Computed values

Compound  Symmetry  Case  experimental value  Theory  Remark  Result
Zn0.67Mg0.33O:S (wurtzite, 2.08% of anion sites substituted)  -  fully relaxed, single Zn32Mg16O47S SQS  -  r2SCAN+rVV10  not checked against measurements  lattice parameter a 3.250 Å; lattice parameter c 5.174 Å
perovskite SrZrO3  -  (001) film at -1% biaxial strain, space group P21/m, pseudocubic axes a ≤ b  -  r2SCAN+rVV10  not checked against measurements  lattice parameter a 4.059 Å; cell parameter along the b axis 4.059 Å; c 4.132 Å; V_f.u. 68.08 Å³; avg. ∠M–X–M (X = anion linking MX₆ octahedra) 155.2 deg; largest departure of a unit-cell angle from 90° 0.4 deg
wurtzite GaN with Sr on 16.7% of the cation sites and Ge on 16.7% of the cation sites  -  stress-free, one quasi-random Ga32Sr8Ge8N48 cell  -  DFT (PBEsol)  not checked against measurements  lattice parameter a 3.301 Å; lattice parameter c 5.341 Å
AuCu3-type LuGa3  -  -  a = 4.169 Å (diffraction)  RPBE  -  lattice parameter a 4.267 Å
WNiP  P-62m  -  -  r2SCAN meta-GGA  -  lattice parameter a 5.792 Å; c 3.767 Å
GaN:Sc (25 cat%), layered hexagonal structure with the layers fixed flat  -  +3% biaxial strain relative to the wurtzite phase's (0001) plane, one Ga36Sc12N48 SQS cell  -  r2SCAN meta-GGA  not checked against measurements  lattice parameter a 3.371 Å; lattice parameter c 4.688 Å
polar orthorhombic (Pca21) Hf0.5Zr0.5O2 with Ta on 3.12% of the cation sites and N on 1.56% of the anion sites  -  stress-free, one quasi-random Zr16Hf15TaO63N cell  -  r2SCAN meta-GGA  not checked against measurements  lattice parameter a 5.266 Å; unit-cell edge b 5.046 Å; lattice parameter c 5.078 Å
AlN:Lu (8.33 cat%), layered hexagonal structure with the layers fixed flat  -  +1% biaxial strain relative to the wurtzite phase's (0001) plane, one Al44Lu4N48 SQS cell  -  DFT-LDA  not checked against measurements  lattice parameter a 3.171 Å; lattice parameter c 4.367 Å
w-AlN:Sc with Sc at 33.3% of cation sites, located in every other (0001) cation plane  -  relaxed lattice, Al32Sc16N48 simulation cell  -  HSE06 hybrid DFT  -  lattice parameter a 3.253 Å; lattice parameter c 5.066 Å
polar orthorhombic (Pca21) Hf0.5Zr0.5O2 with Al on 3.12% of the cation sites, Y on 3.12% of the cation sites and compensating vacancies on 1.56% of the O sites  -  stress-free, one quasi-random Hf15Zr15AlYO63 cell  -  HSE06 hybrid DFT  not checked against measurements  lattice parameter a 5.266 Å; unit-cell edge b 5.053 Å; lattice parameter c 5.088 Å
gallium-doped wurtzite Al0.75Sc0.25N (8.33% of cation sites)  -  (0001) film, in-plane biaxial strain -1%, a single quasi-random Al32Sc12Ga4N48 configuration  -  r2SCAN meta-GGA  not checked against measurements  lattice parameter a 3.195 Å; lattice parameter c 5.086 Å
Hf-doped rocksalt Al0.67Sc0.33N with Hf on 12.5% of cation sites and charge-compensating cation vacancies on 4.17%  -  fully relaxed, single Al24Sc16Hf6N48 SQS  -  r2SCAN meta-GGA  not checked against measurements  lattice parameter a 4.302 Å
Ruddlesden-Popper Sr3Ti2O7 with 2 La_Sr + 2 Na_Sr in a supercell of 2 formula units  -  lowest arrangement found, stress-free, space group Cc, the ideal Ruddlesden-Popper cell's axes a ≤ b  -  DFT (PBEsol)  not checked against measurements  lattice parameter a 3.826 Å; cell parameter along the b axis 3.826 Å; c 20.498 Å; V_f.u. 150.05 Å³; avg. ∠M–X–M (X = anion linking MX₆ octahedra) 160.7 deg; largest departure of a unit-cell angle from 90° 0.2 deg
nisbite (nickel diantimonide)  -  lattice parameters ordered b > a > c  a = 5.17, b = 6.31, c = 3.83 Å (on the paper's own axes)  r2SCAN meta-GGA  -  lattice parameter a 5.186 Å; unit-cell edge length b 6.311 Å; c 3.875 Å
Zn/Hf co-substituted wurtzite Al0.75Sc0.25N with cation-site fractions of 8.33% Zn and 8.33% Hf  -  fully relaxed, single Al28Sc12Hf4Zn4N48 SQS  -  r2SCAN+rVV10  not checked against measurements  lattice parameter a 3.283 Å; lattice parameter c 5.015 Å
hexagonal wurtzite Al0.67Sc0.33N with a cation-site Zn fraction of 4.17% and an anion-site O fraction of 4.17%  -  fully relaxed, single Al30Sc16Zn2N46O2 SQS  -  r2SCAN+rVV10  not checked against measurements  lattice parameter a 3.275 Å; lattice parameter c 4.960 Å
perovskite CaTiO3  -  (001) film clamped to the lattice of LaNiO3, space group P21/m, pseudocubic axes a ≤ b  -  DFT-LDA  not checked against measurements  lattice parameter a 3.759 Å; cell parameter along the b axis 3.759 Å; c 3.776 Å; V_f.u. 53.34 Å³; avg. ∠M–X–M (X = anion linking MX₆ octahedra) 152.9 deg; largest departure of a unit-cell angle from 90° 1.2 deg
rock salt AlN with Mg on 25% of the cation sites and Si on 25% of the cation sites  -  stress-free, one quasi-random Al24Mg12Si12N48 cell  -  DFT (PBEsol)  not checked against measurements  lattice parameter a 4.067 Å
Mg/Ti co-substituted wurtzite Al0.67Sc0.33N with cation-site fractions of 4.17% Mg and 4.17% Ti  -  fully relaxed, single Al28Sc16Ti2Mg2N48 SQS  -  HSE06 hybrid DFT  not checked against measurements  lattice parameter a 3.286 Å; lattice parameter c 4.988 Å
Al0.67Sc0.33N:B (16.7 cat%), layered hexagonal structure with the layers fixed flat  -  fully relaxed, single Al24Sc16B8N48 SQS  -  DFT-LDA  not checked against measurements  lattice parameter a 3.272 Å; lattice parameter c 4.498 Å
TiO2:Sc (rutile, 2 Sc_Ti + 1 V_O in 8 f.u.)  -  lowest-energy config. found, (110) film strained to match MoO2, s.g. Cm, ideal rutile axes a ≤ b  -  DFT (PBEsol)  not checked against measurements; for one orientation of the dopants  lattice parameter a 5.022 Å; cell parameter along the b axis 5.032 Å; c 2.775 Å; V_f.u. 34.77 Å³; largest departure of a unit-cell angle from 90° 7.5 deg
SrTiO3 (perovskite)  -  I4/mcm phase, (001) film, biaxial strain of -0.5%, a ≤ b in pseudocubic notation  -  DFT-LDA  not checked against measurements  lattice parameter a 3.834 Å; cell parameter along the b axis 3.834 Å; c 3.880 Å; V_f.u. 57.05 Å³; avg. ∠M–X–M (X = anion linking MX₆ octahedra) 171.3 deg
AlN with dual cation substitution by Ca (12.5%) and Zr (12.5%) in the layered-hexagonal (h-BN-type) phase, layers held planar  -  fully relaxed, single Al36Ca6Zr6N48 SQS  -  DFT-LDA  not checked against measurements  lattice parameter a 3.411 Å; lattice parameter c 4.311 Å
polar o-ZrO2 co-doped on the cation sublattice with Y (12.5%) and Mo (6.25%)  -  fully relaxed, single Zr26Y4Mo2O64 SQS  -  HSE06 hybrid DFT  not checked against measurements  lattice parameter a 5.335 Å; unit-cell edge b 5.096 Å; lattice parameter c 5.116 Å